## black As
DFT-LDA results
volume: 21.8 Å³/atom
measured: volume = 22.43 Å³/atom (diffraction)

## Ti2Al3C4 (space group P63/mmc, no. 194)
DFT (PBE) results
volume: 10.9 Å³/atom

## WMo (space group Cmmm, no. 65)
DFT (PBEsol) results
volume: 15.5 Å³/atom

## Hf4AlN3 (space group P63/mmc, no. 194)
DFT (PBEsol) results
volume: 13.3 Å³/atom

## Cd2Sb2O7 (space group Fd-3m)
MACE-MPA-0 (machine-learned potential) results
volume: 12.9 Å³/atom

## Ge2ZrTiO6 (space group I4mm)
MACE-MPA-0 (machine-learned potential) results
volume: 14.2 Å³/atom

## PtPdSi2 (space group Pmc21, no. 26), uniaxial strain ε = +2% along [001]
DFT (PBEsol) results
volume: 14.9 Å³/atom

## LuGa2AlO6 (space group R3, no. 146)
DFT (PBEsol) results
volume: 10.3 Å³/atom

## SiSn (space group P63mc), +2% uniaxial strain along [1-100]
DFT (PBE) results
volume: 28.2 Å³/atom

## cubic ScPb2TaO6 (space group Fm-3m, no. 225)
r2SCAN meta-GGA results
volume: 13.4 Å³/atom

## Mo2SeTe3 (space group P-6m2, no. 187), P3m1 ordering, 15% unlike pairs
rev-vdW-DF2 results
volume: 24.3 Å³/atom

## K5LiSe3 (space group P-62m, no. 189)
SevenNet-l3i5 (machine-learned potential) results
volume: 35.4 Å³/atom

## Sn2SiGeO8 (space group P1)
DFT (PBEsol) results
volume: 18.1 Å³/atom

## Ni3SeO6 (space group R3), -0.5% biaxial strain in the (10-10) plane
PET-OMat-S (machine-learned potential) results
remark: not the ground state
volume: 10.0 Å³/atom

## NbOI2 (space group C2, no. 5), uniaxial strain ε = -1% along [001]
DFT-LDA results
remark: doubtful
volume: 25.7 Å³/atom

## SnWO5 (space group Amm2, no. 38)
DFT-LDA results
volume: 13.8 Å³/atom

## AlNbTe4 (space group I222, no. 23)
optB88-vdW results
volume: 36.6 Å³/atom

## Hf2CN (space group P4/mmm, no. 123), (001) biaxial strain, ε = -0.8%
DFT (PBE) results
volume: 12.0 Å³/atom

## SnGeSi2S8 (space group Pmmm, no. 47)
DFT (PBEsol) results
volume: 19.2 Å³/atom

## HfZr2SiO8 (space group Amm2)
DFT (PBE) results
volume: 11.2 Å³/atom

## WMoO6 (space group P4/n)
vdW-DF-cx results
volume: 13.4 Å³/atom

## beta-Si3N4 (space group P63/m, no. 176), uniaxial strain ε = -1% along [1-100]
DFT (PBE) results
volume: 10.6 Å³/atom
measured: unstrained Si3N4 (P63/m): volume = 10.40 Å³/atom (295 K, diffraction)

## LaCuOS (space group P4/nmm, no. 129)
DFT (PBEsol) results
volume: 16.2 Å³/atom
measured: volume = 17.00 Å³/atom (diffraction)

## cubic AlN (space group F-43m, no. 216)
PBE+D3 results
volume: 10.6 Å³/atom
measured: AlN (P63mc): volume = 10.43 Å³/atom (diffraction)

## SnPtS2Se2 (space group P2/m)
MACE-MPA-0+D3(BJ) (machine-learned potential) results
volume: 22.0 Å³/atom

## InGaAl2P4 (space group Cm), -3% biaxial strain in the (001) plane
GFN1-xTB (tight binding) results
volume: 22.0 Å³/atom

## Na4SnO3 (space group Cc)
DFT (PBEsol) results
volume: 16.6 Å³/atom

## Sc3In2N5 (space group R-3m)
r2SCAN meta-GGA results
volume: 11.9 Å³/atom

## CuCo2AlO4 (space group C2/m), +1.5% biaxial strain in the (001) plane
PET-OMAD-S (machine-learned potential) results
volume: 9.9 Å³/atom

## La3Rh2 (space group R-3, no. 148)
r2SCAN meta-GGA results
volume: 26.5 Å³/atom

## Zr2WMoN4 (space group Cm, no. 8)
rev-vdW-DF2 results
volume: 11.2 Å³/atom

## wurtzite GaAs (space group P63mc)
PET-MAD-S 1.6 (machine-learned potential) results
volume: 22.8 Å³/atom
measured: GaAs (F-43m): volume = 22.59 Å³/atom (diffraction)